Calculations on WMoS6 (Amm2) with vdW-DF-cx yield a V/N of 20 Å3/atom. With vdW-DF-cx, we obtain for ordered Mg0.5Hg0.5Se (R-3m, No. 166) a V/N of 22 Å3/atom. Calculations on wolfram (W) with EAM (force field) yield a V/N of 16 Å3/atom. In the lab, it shows a volume of 15.85 Å³/atom (diffraction). With r2SCAN meta-GGA, we obtain for In2Al2S5O (C2, No. 5) (uniaxial strain ∥ [100]: -1%) a V/N of 18 Å3/atom. Calculations on tungsten monocarbide (WC) (P63mc, No. 186) with DFT-LDA yield a V/N of 12 Å3/atom. In experiments on WC (P-6m2), the volume is 10.32 Å³/atom (diffraction). Calculations on ScNbO4 (Cmmm) with SevenNet-0 (machine-learned potential) yield a V/N of 12 Å3/atom. Calculations on ordered Ta0.5Nb0.5O2 (Pmmm, No. 47) (uniaxial strain ∥ [010]: +2.4%) with r2SCAN meta-GGA yield a V/N of 12 Å3/atom. With DFT (PBE), we obtain for PrVO2S (P4/mmm, No. 123) a V/N of 15 Å3/atom. With PET-MAD-S 1.6+D3(BJ) (machine-learned potential), we obtain for ordered Mg0.2Hg0.8S (I-4, No. 82) (uniaxial strain ∥ [110]: +3%) a V/N of 25 Å3/atom. Calculations on C15 ZrZn2 (Fd-3m) with DFT-LDA yield a V/N of 15 Å3/atom. Measurements on it find a volume of 16.86 Å³/atom (diffraction). Calculations on ordered Ge0.25Si0.75 (P-4m2, No. 115) (ε_biax = -1.5% in the (001) plane) with DFT (PBEsol) yield a V/N of 20 Å3/atom. With PBE+D3, we obtain for ordered GaTe0.75S0.25 (P3m1, No. 156) (ε_biax = -2% in the (0001) plane) a V/N of 28 Å3/atom.